First-principles data

crystal & space group & system & method & result & measured \\
\hline
C6H12N2PdS4 & P-1 & at 6 GPa & r2SCAN+D3(BJ) & theoretical E$_g$ 2.11 eV & - \\
Ce2Pt4ZnSn3 & P-4m2 & -1.5% biaxial strain in the (110) plane & DFT-PBEsol & cell length a 4.446 angstrom; unit-cell parameter c 10.58 angstrom; crystal density 11.78 g cm⁻³; average nearest-neighbor distance ⟨d$_{NN}$⟩ 2.728 angstrom; shortest Sn–X distance (X in the first shell) 2.545 angstrom; longest Sn–neighbour distance in the first coordination sphere 2.631 angstrom & - \\
Sc2S & P63mc & - & MS-B86bl & formation energy -1.21 eV/atom & - \\
C$_{13}$H$_{10}$N$_4$S$_5$ & C2, monoclinic & - & r2SCAN+D3(BJ)-ATM & mean atomic volume 12.4 Å^3/atom & - \\
C$_4$H$_{21}$NO$_6$ & P2$_1$/m, monoclinic & at 2 GPa & optB88-vdW & mean atomic volume 6.9 Å^3/atom & C4H21NO6 (P21/m) at ambient pressure: volume 8.44 Å³/atom (190 K, diffraction) \\
Sr$_2$YBiO$_2$Te$_3$ & Cm, monoclinic & - & DFT (r2SCAN) & theoretical direct band gap 2.225 eV & - \\
CsNaMnH$_6$ & F$\bar{4}$3m, cubic & - & TASK & effective mass of electrons 1.14 mₑ & - \\
Bi$_2$Si$_2$O$_7$ & Fd$\bar{3}$m, cubic & - & optB88-vdW & theoretical direct band gap 3.478 eV & - \\
ordered Zr$_{0.5}$Ti$_{0.5}$N & P3m1, trigonal & - & DFT-PBEsol & mean atomic volume 10.6 Å^3/atom & - \\
Mg$_2$Pb$_3$S$_3$Se$_2$ & Imm2, orthorhombic & - & PET-OMat-S (machine-learned potential) & formation energy -0.79 eV/atom & - \\
SnO2 & P1 & - & r2SCAN+rVV10 & theoretical direct band gap 2.930 eV & SnO2 (P42/mnm): band gap 3.6 eV (n-type) \\
Y$_4$HfPt$_5$ & P4/mmm, tetragonal & - & DFT (r2SCAN) & crystal density 12.18 g cm⁻³; average nearest-neighbor distance ⟨d$_{NN}$⟩ 2.944 angstrom; cell length a 3.434 angstrom; unit-cell parameter c 17.45 angstrom; average first-shell bond length around the Pt site 3.164 angstrom & - \\